compound; space group; method; birefringence Δn; refractive index n; expt.
gadolinium scandate; Pnma; HSE06, on the structure from r²SCAN, of the electrons alone, at long wavelengths; 0.049; 2.051; GdScO3 (Pnma): refractive index 2.17 (film, ellipsometry at 400 nm)
Al2CrLi2O8Sb; Cm; HSE06, on the structure from r²SCAN+U, of the electrons alone, at long wavelengths; 0.041; 1.858; -
zircon-type hafnium orthosilicate; -; HSE06, of the electrons alone, at long wavelengths; 0.056; 1.880; -
theta-aluminum oxide; -; r²SCAN, of the electrons alone, at long wavelengths; 0.010; 1.724; "Al2O3 (phase not stated): refractive index 1.761 (at 589 nm); Al2O3 (sapphire, R-3c): size of the birefringence 0.0081 (single crystal, at 600 nm)"
cadmium chloride hydroxide; P6_3mc; r²SCAN, of the electrons alone, at long wavelengths; 0.065; 1.838; -
CdAlSbTe; R3m; r²SCANh, of the electrons alone, at long wavelengths; 0.052; 2.919; -
CaGe2O5; P-1; r²SCANh, of the electrons alone, at long wavelengths; 0.056; 1.843; -
wollastonite (calcium metasilicate); P-1; r²SCANh, of the electrons alone, at long wavelengths; 0.015; 1.625; size of the birefringence 0.014 (wollastonite, single crystal, at 589 nm), refractive index 1.61 (wollastonite, at 589 nm, anisotropic crystal)
AgAl3As2Te2; Cm; r²SCAN, of the electrons alone, at long wavelengths; 0.098; 2.916; -
sodium ozonide; Imm2; HSE06, on the structure from r²SCAN+U, of the electrons alone, at long wavelengths; 0.416; 1.522; -
1:2 ordered perovskite barium zinc tantalate; -; r²SCANh, of the electrons alone, at long wavelengths; 0.016; 2.067; -
InSTe; P2_1/c; r²SCAN, of the electrons alone, at long wavelengths; 0.487; 3.318; -
Bi24O41V2; P222; r²SCAN, of the electrons alone, at long wavelengths; 0.050; 2.367; -
barium dititanate; Pnma; r²SCANh, of the electrons alone, at long wavelengths; 0.014; 2.039; -
S4SiZn2; I-4; B3LYP, of the electrons alone, at long wavelengths; 0.028; 2.233; -
AlGa2N3; Cmc2_1; r²SCANh, of the electrons alone, at long wavelengths; 0.032; 2.182; -
chalcopyrite copper aluminum telluride; -; B3LYP, of the electrons alone, at long wavelengths; 0.001; 2.750; refractive index 3.3 (chalcopyrite)
FeO13Te6; R-3; HSE06, on the structure from r²SCAN+U, of the electrons alone, at long wavelengths; 0.124; 2.156; -
Ba2CuO3; Immm; HSE06, on the structure from r²SCAN+rVV10, of the electrons alone, at long wavelengths; 0.381; 2.136; -
BiNiO3; P-1; HSE06, on the structure from r²SCAN+U, of the electrons alone, at long wavelengths; 0.175; 2.586; -
O9Sc4Sr3; R3; r²SCAN0, of the electrons alone, at long wavelengths; 0.036; 1.894; -
cadmium indium selenide; I-42m; r²SCAN, of the electrons alone, at long wavelengths; 0.042; 2.608; -
ordered Ga0.5Al0.5Te; P-6m2; r²SCAN, of the electrons alone, at long wavelengths; 0.393; 2.792; -
potassium strontium sulfate; C2; r²SCAN, of the electrons alone, at long wavelengths; 0.023; 1.575; K2Sr(SO4)2 (kalistrontite, R-3m): refractive index 1.569 (at 589 nm)